DFT results

ordered Sn0.25Ge0.125Si0.625 (space group R3m) by PET-OMat-S (machine-learned potential) (remark: without LO-TO splitting) → highest phonon wavenumber at q = 0 (without LO–TO splitting) 454 cm-1
Zn3CdSeTe3 (space group Amm2) by Stillinger-Weber (force field) → bulk elastic modulus 64 GPa
Co2Ru2YLaB4 (space group C222) by GGA-PBEsol → V/N 13.5 Å3/atom
HgCu2GeSe2Te2 (space group Fmm2), biaxial ε_∥ = -0.8%, (010) plane by r²SCAN → V/N 25.7 Å3/atom
Ti5VC6 (space group P-3m1) by GGA-PBEsol → bulk elastic modulus 277 GPa
β-Si3N4 (space group P63/m), sheared by +2.25% between the [0001] and [11-20] axes by PET-OMAD-S (machine-learned potential) (remark: without LO-TO splitting) → highest phonon wavenumber at q = 0 (without LO–TO splitting) 1027 cm-1 [measured: unstrained Si3N4 (P63/m): highest zone-centre phonon = 1047 cm⁻¹ (Raman)]
HfAuCu4 (space group F-43m), at 4 GPa by optB86b-vdW → mean density of states in a window of roughly ±0.2 eV centred on E_F 0.511 states/eV per atom
TiAu4 (space group I4/m) by SevenNet-l3i5 (machine-learned potential) → V/N 17.5 Å3/atom
Ba2AsTaO6 (space group Fm-3m) by r²SCAN → conduction-band effective mass 0.69 mₑ
GaLa4Mg (space group P4/mmm) by GGA-PBEsol → lowest optical-branch frequency at the BZ center (negative for an imaginary mode) 31.91 cm-1
ZnTi4 (space group I4/mmm) by r2SCAN+SOC → mean density of states in a window of roughly ±0.4 eV centred on E_F 1.149 states/eV per atom
Ni3MnY2Ge4 (space group C222) by GGA-PBEsol → formation energy from the elements -0.68 eV/atom